Simulation summary

lithium orthovanadate (I-42m, no. 121) / WC / calculated energy band gap 4.0 eV; vs observed: Li3VO4 (Pmn21): optical gap 3.87 eV (single crystal, UV-visible transmission edge)
Sr2PdH4 (I4/mmm, no. 139), constrained to the Ca2PdH4 lattice / rSCAN / calculated energy band gap 1.2 eV
In3AlNAs3 (P3m1, no. 156), ε_biax = +1.2% in the (0001) plane / r²SCAN / calculated energy band gap 0.0 eV
potassium lanthanum sulfide (R-3m, no. 166) / DSH / calculated energy band gap 4.3 eV; vs observed: KLaS2 (R-3m): band gap 3.82 eV (doped, band edge in photoluminescence excitation)
CSe (P213) / DD-r2SCANH / calculated energy band gap 5.8 eV
MgHg2SSe2 (P3m1, no. 156) / r2SCAN+rVV10 / calculated energy band gap 0.0 eV
PbIn2O4 (Fd-3m, no. 227), constrained to the CaIn2O4 lattice / r²SCAN / calculated energy band gap 2.5 eV
Nb7Co6 μ phase, 12 GPa / PBEsol / calculated energy band gap 0.0 eV
Cu2ZnGeSTe3 (Amm2), at 6 GPa / WC / calculated energy band gap 0.0 eV
B3 beryllium selenide, -3% (111) biaxial strain, out-of-plane dimension fixed / HSE06 / calculated energy band gap 3.2 eV; vs observed: unstrained BeSe (F-43m): band gap 4.2 eV
AuAlS2 (P42/m) / DD-r2SCANH / calculated energy band gap 5.4 eV
Ge3Si3N8 (R3), -1.5% uniaxial strain along [0001] / GW (G0W0@r2SCAN) / calculated energy band gap 5.2 eV
Co2Ag2Sn3 (Amm2, no. 38) / PBEsol / calculated energy band gap 0.0 eV
Rb2WBr2I4 (I4/mmm, no. 139) / PBEsol (remark: doubtful: a missing or small moment may come from starting with too little spin, or none) / calculated energy band gap 0.0 eV
MgGdPd4In2 (R-3m, no. 166) / PBEsol+SOC / calculated energy band gap 0.0 eV
Zn2SnHfO6 (R3, no. 146) / vdW-DF / calculated energy band gap 2.4 eV
silver dicyanamide (Cmcm, no. 63), -1% uniaxial strain parallel to [001] / TPSSh / calculated energy band gap 3.9 eV
InGaS2 (P3m1, no. 156) / r2SCAN+D3(BJ) / calculated energy band gap 1.5 eV
GeSc4Se7 (P-3m1, no. 164), +0.75% uniaxial strain parallel to [11-20] / M08-HX / calculated energy band gap 3.6 eV
UCo2Ni2In (Pm) / HSE06 / calculated energy band gap 0.0 eV
Sc2Te3 (Fddd) / SCAN0 / calculated energy band gap 1.5 eV
AgAuGa2Se4 (I-4, no. 82), +1.5% uniaxial strain parallel to [100] / r2SCANh / calculated energy band gap 0.8 eV
K3MgZn2Sb3O12 (C2, no. 5) / r²SCAN / calculated energy band gap 2.7 eV
Sc3Ag2In (P4/mmm, no. 123) / HSE06 / calculated energy band gap 0.0 eV
Mg2ScWO6 (R3, no. 146), R3 site ordering, fraction of unlike pairs = 100% / revTPSS / calculated energy band gap 0.0 eV
parawollastonite-type cadmium metasilicate, -1% uniaxial strain parallel to [010] / r²SCAN / calculated energy band gap 3.3 eV; vs observed: unstrained CdSiO3 (P21/c): band gap 5.1 eV (powder, 10 K, synchrotron UV-VUV luminescence excitation edge)
Sr3Ta2O8 (R-3m, no. 166) / HSE06@PBE / calculated energy band gap 5.7 eV
In4AlP4Sb (Imm2, no. 44), ε_biax = +3% in the (001) plane / MS0 / calculated energy band gap 0.7 eV
CuIn4ScO8 (F-43m, no. 216), constrained to the CuIn4AlO8 lattice / PBEsol / calculated energy band gap 0.0 eV
Ta4Ru2NiAl9 (P4mm) / HSE12s / calculated energy band gap 0.0 eV
PbZn4S3Se2 (Imm2) / r²SCAN / calculated energy band gap 1.3 eV
Pd3Ni4 (Imm2, no. 44), spin polarisation off / r2SCAN-L / calculated energy band gap 0.0 eV